Simulation summary

trivanadium tetrasulfide (V3S4) (C2/m) (FM ordering) was studied in r2SCAN+rVV10, where its density of states within about 0.4 eV of the Fermi energy equals 0.399 states/eV per atom, its spin polarization near EF equals 30.26 % and its maximum spin magnetic moment on a single atom equals 1.915 μ_B.
CrPdOSe (Cm) was studied in DFT-LDA, where its density of states within about 0.4 eV of the Fermi energy equals 0.641 states/eV per atom and its maximum spin magnetic moment on a single atom equals 1.946 μ_B.
HgMn2Te3 (I-4m2) (FM ordering) was studied in DFT (PBEsol) (remark: doubtful), where its density of states within about 0.4 eV of the Fermi energy equals 0.335 states/eV per atom and its spin polarization near EF equals -26.67 %.
Within vdW-DF-cx, ordered Sn0.75Si0.75Ge0.5C (P3m1) is found to have a density of states within about 0.4 eV of the Fermi energy of 0.148 states/eV per atom.
Ni2PtCoSi4 (P21/m) (biaxially strained by -1.6% in the (001) plane) was studied in LDA (VWN), where its density of states within about 0.4 eV of the Fermi energy equals 0.313 states/eV per atom.
gadolinium monosulfide (GdS) (Fm-3m) (biaxially strained by -1.5% in the (11-20) plane) was studied in DFT (PBEsol), where its density of states within about 0.4 eV of the Fermi energy equals 0.795 states/eV per atom, its maximum spin magnetic moment on a single atom equals 6.724 μ_B, its strain energy Es equals 5.802 meV/atom and its direction-averaged in-plane stress σip (positive for tension) equals -2.841 GPa.
ScB2N3 (P63/mmc) (fixed AlB2N3 cell) was studied in DFT-LDA, where its density of states within about 0.4 eV of the Fermi energy equals 0.232 states/eV per atom.
Within r2SCAN meta-GGA, MgZn2-type Al2Hf (biaxially strained by +3% in the (0001) plane) (remark: doubtful: the average over energy may be far from the value at the Fermi level itself, and can even change the other way) is found to have a density of states within about 0.4 eV of the Fermi energy of 0.363 states/eV per atom.
Mo2TiN3 (P-6m2) was studied in BLYP, where its density of states within about 0.4 eV of the Fermi energy equals 0.471 states/eV per atom.
Within DFT (PBE), PbC2SiO8 (P3m1) (remark: doubtful) is found to have a density of states within about 0.4 eV of the Fermi energy of 0.544 states/eV per atom.
Within WC, Au4Cr (I4/m) (FM ordering) is found to have a density of states within about 0.4 eV of the Fermi energy of 0.561 states/eV per atom, a spin polarization near EF of 39.65 % and a maximum spin magnetic moment on a single atom of 3.483 μ_B. As measured, Au4Cr (Au4X structure, I4/m) has an ordered moment of 3.2 μB (for Cr, literature magnetic measurement).
Within vdW-DF2, cupric oxide (CuO) (P4/nmm) is found to have a density of states within about 0.4 eV of the Fermi energy of 0.525 states/eV per atom and a highest zone-center phonon frequency of the computed cell of 525.2 cm-1.
Within r2SCAN meta-GGA, Si8CGe7 (Amm2) (+2% uniaxial strain along [100]) is found to have a density of states within about 0.4 eV of the Fermi energy of 0.056 states/eV per atom, a strain energy Es of 3.763 meV/atom and a uniaxial tensile stress (negative in compression) of 3.034 GPa.
Within r2SCAN meta-GGA, Ni8PtFe3 (C2/m) is found to have a density of states within about 0.4 eV of the Fermi energy of 0.592 states/eV per atom, a spin polarization near EF of -51.29 % and a maximum spin magnetic moment on a single atom of 3.203 μ_B.
Al8Fe4Y (I4/mmm) was studied in DFT (PBEsol), where its density of states within about 0.4 eV of the Fermi energy equals 0.571 states/eV per atom, its spin polarization near EF equals -27.32 % and its maximum spin magnetic moment on a single atom equals 1.373 μ_B.
HfTiC2 (Cm) was studied in r2SCAN meta-GGA, where its density of states within about 0.4 eV of the Fermi energy equals 0.131 states/eV per atom.